DFT results

formula & symmetry & case & measured & method & remark & IP [eV] \\
\hline
BiSbTe₃ & - & sheet & - & PBE+D3 & - & 5.21 \\
Mg₂Cl₃Br & P6̄m2 & (112̄0) facet, 6.5 Å film & - & HSE03 & - & 7.39 \\
GeAsSe & - & sheet & - & rSCAN & - & 5.98 \\
SiGe & I4̄m2 & (100) facet, 3.9 Å film, hydrogen-capped & - & PBEsol & - & 4.93 \\
Li₂ZrN₂ & P3̄m1 & (101̄1) facet, 5.0 Å film & - & PBE & - & 2.81 \\
Y₂ScAlO₆ & R3̄ & (112̄0) facet, 5.5 Å film & - & PBEsol & - & 6.10 \\
ZnTe & - & (10-10) film, about 11 Å thick, with S for the outermost Te & - & PBE & - & 5.47 \\
GaAl₂As₃ & Imm2 & (010) facet, 18.3 Å film & - & HSE06@PBE & - & 5.54 \\
HfTiO₄ & P2₁ & (001) facet, 5.0 Å film & - & PBE & - & 4.64 \\
CuGaPCl & R3m & (112̄0) facet, 7.7 Å film & - & r²SCAN & - & 5.62 \\
Al2Ga2Te2SeS & - & sheet & - & PBEsol & doubtful & 5.68 \\
2H-SnS2 & P-3m1 & sheet, 3 layers & SnS2 (P-3m1): ionisation energy = 6.44 eV (single crystal, 300 K, slight surface contamination, possible band bending, XPS) & LDA & - & 6.75 \\
beta-Sn3N4 & P63/m & (0001) surface, 5.2 Å film & Sn3N4 (Fd-3m): ionisation energy = 5.9 eV (film) & PBEsol & - & 5.69 \\
SnGeN₂ & Ima2 & (010) facet, 3.9 Å film & - & RPBE & - & 4.73 \\
WMoTeSe₃ & - & sheet & - & PBE & - & 4.98 \\
PbHgSeTe & P6₃mc & sheet, 1 layer & - & PBEsol+D3(BJ) & doubtful & 6.00 \\
InAs & - & (110) film, about 9 Å thick, with P for the outermost As & - & WC & - & 5.07 \\
MgSnAs₂ & R3m & (112̄0) facet, 8.7 Å film & - & PBE & - & 5.08 \\
delta-GaSe & - & sheet, 1 layer & GaSe (P-6m2): ionisation energy = 5.4 eV (ultraviolet photoemission in ultrahigh vacuum) & HSE06@PBE & - & 6.24 \\
GeSi2N4 & P21/m & (010) surface, 7.4 Å film & - & PBE+D3(BJ) & - & 5.75 \\
Ga₄AlP₅ & Imm2 & (100) facet, 7.8 Å film & - & r²SCAN+D3(BJ) & - & 5.74 \\
HgZnSeTe & P3m1 & (112̄0) facet, 6.5 Å film & - & PBEsol & - & 5.53 \\
IrSbS & Pmn2₁ & (110) facet, 12.1 Å film & - & LDA & - & 5.14 \\
Cd₃ZnO₄ & C2/m & (010) facet, 6.6 Å film & - & PBE & - & 5.02 \\
HfZrSSe₃ & Pm & sheet, 2 layers & - & PBE+D3(BJ) & - & 5.62 \\
GaAl₃Sb₄ & R3m & (112̄0) facet, 6.6 Å film & - & LDA & - & 4.91 \\
SnSiO₄ & C222₁ & (110) facet, 5.1 Å film & - & PBEsol & - & 8.25 \\
SiCO4 & C2221 & (110) surface, 4.5 Å film & - & PBE & - & 8.54 \\
Al₂PAs & R3m & (112̄0) facet, 9.9 Å film & - & PBEsol & - & 5.50 \\
rock-salt SrTe & Fm3̄m & (110) facet, 9.4 Å film & - & HSE06@PBE & - & 4.69 \\
K₃P & P6₃/mmc & (0001) facet, 4.9 Å film & - & PBEsol & - & 2.03 \\
SrHBr & P4/nmm & (100) facet, 12.5 Å film & - & r²SCAN & - & 5.45 \\